DFT results

cubic PbHfO3 (space group Pm-3m, #221), Pmmm initial structure / rSCAN / energy relative to the Pm-3m structure: 0.00 meV/atom
CsPbCl3 (space group I4/mcm) / PET-OMat-S (machine-learned potential) / energy relative to the Pm-3m structure: -11.97 meV/atom
PbTiO3 (space group P4mm, #99) / LDA (remark: doubtful: it includes the strain energy of another functional's geometry) / energy relative to the Pm-3m structure: -11.21 meV/atom
LiNbO3 (space group Pnma, #62) / SevenNet-l3i5 (machine-learned potential) / energy relative to the Pm-3m structure: -127.5 meV/atom
cubic perovskite PbSnO3, Pmmm initial structure / LDA / energy relative to the Pm-3m structure: 0.00 meV/atom
cubic CaZrO3, Cmmm starting structure / vdW-DF-cx / energy relative to the Pm-3m structure: 0.00 meV/atom
Na3SI (space group R3m, #160) / r²SCAN+D3(BJ) / energy relative to the Pm-3m structure: -0.22 meV/atom
gray antimony (Sb) / PBE (remark: doubtful) / energy relative to the Pm-3m structure: -60.96 meV/atom
orthorhombic perovskite KNbO3, Pm before optimization / PBE / energy relative to the Pm-3m structure: -10.47 meV/atom
cubic PbZrO3 (space group Pm-3m), started as Pmmm / SevenNet-l3i5 (machine-learned potential) / energy relative to the Pm-3m structure: 0.00 meV/atom
SrSnO3 (space group Imma, #74) / LDA (remark: doubtful: it includes the strain energy of another functional's geometry) / energy relative to the Pm-3m structure: -47.94 meV/atom
YAH (YAlO3) / r²SCAN (remark: doubtful: it includes the strain energy of another functional's geometry) / energy relative to the Pm-3m structure: -29.60 meV/atom
cubic BaZrO3 (space group Pm-3m), started as R3m / LDA / energy relative to the Pm-3m structure: 0.00 meV/atom / Poisson's ratio (Hill average): 0.253 / longitudinal speed of sound in a polycrystal: 6.998 km/s / transverse speed of sound in a polycrystal: 4.025 km/s / elastic Debye temperature: 548.0 K; vs experiment: Poisson's ratio = 0.237 (polycrystal, 96% dense, 298 K), Debye temperature = 544 K (from elastic constants, ultrasonic pulse echo)
cubic BaSnO3, initial structure: R3m / PBE (remark: doubtful: it includes the strain energy of another functional's geometry) / energy relative to the Pm-3m structure: 0.02 meV/atom
rock-salt RbF / SevenNet-0 (machine-learned potential) / energy relative to the Pm-3m structure: -100.2 meV/atom
cubic SrTiO3 (space group Pm-3m, #221), Pmmm initial structure / PBE (remark: doubtful: it includes the strain energy of another functional's geometry) / energy relative to the Pm-3m structure: -0.02 meV/atom
tetragonal NaNbO3 (space group P4/mbm) / LAK (remark: doubtful: it includes the strain energy of another functional's geometry) / energy relative to the Pm-3m structure: -28.09 meV/atom
SrZrO3 (space group Amm2) / LAK / energy relative to the Pm-3m structure: -1.89 meV/atom
cubic BaTiO3 (space group Pm-3m), started as Pmmm / PBE / energy relative to the Pm-3m structure: 0.00 meV/atom / Poisson's ratio (Hill average): 0.231 / longitudinal speed of sound in a polycrystal: 7.188 km/s / transverse speed of sound in a polycrystal: 4.250 km/s / elastic Debye temperature: 594.8 K; vs experiment: BaTiO3 (P4mm): Poisson's ratio = 0.3 (ceramic, poled, 5.55 g/cm3), longitudinal speed of sound = 5.3 km/s (piezoelectric transducer material), transverse speed of sound = 3.16 km/s (ceramic, poled, 90° cut to poling axis)
In (space group Im-3m, #229) / PET-OMAD-S (machine-learned potential) / energy relative to the Pm-3m structure: -103.1 meV/atom
CaSnO3 (space group P4mm, #99) / MACE-MPA-0+D3(BJ) (machine-learned potential) / energy relative to the Pm-3m structure: -30.00 meV/atom
zinc-blende PbSe / rev-vdW-DF2 (remark: doubtful) / energy relative to the Pm-3m structure: 67.82 meV/atom
hcp Sn (space group P63/mmc) / rev-vdW-DF2 (remark: doubtful) / energy relative to the Pm-3m structure: 7.34 meV/atom
Bi (space group Fm-3m, #225) / PBE (remark: doubtful) / energy relative to the Pm-3m structure: 127.2 meV/atom
CsPbI3 (space group Amm2) / PBEsol / energy relative to the Pm-3m structure: -26.98 meV/atom
CsPbF3 (space group Amm2) / SevenNet-0 (machine-learned potential) / energy relative to the Pm-3m structure: -6.12 meV/atom
CsHgBr3 (space group P6_3mc, #186) / PBE (remark: doubtful: it includes the strain energy of another functional's geometry) / energy relative to the Pm-3m structure: -5.69 meV/atom
Si (space group Cmcm) / rev-vdW-DF2 / energy relative to the Pm-3m structure: -0.86 meV/atom
S (space group P3_121, #152) / PBE+D3(BJ) / energy relative to the Pm-3m structure: -393.1 meV/atom
As (space group C2/m) / LDA (remark: doubtful) / energy relative to the Pm-3m structure: 2.88 meV/atom
RbCdBr3 (space group P6_3/mmc, #194) / SevenNet-0 (machine-learned potential) / energy relative to the Pm-3m structure: -25.87 meV/atom
LaAlO3 (space group I4/mcm, #140) / PBE (remark: doubtful: it includes the strain energy of another functional's geometry) / energy relative to the Pm-3m structure: -5.94 meV/atom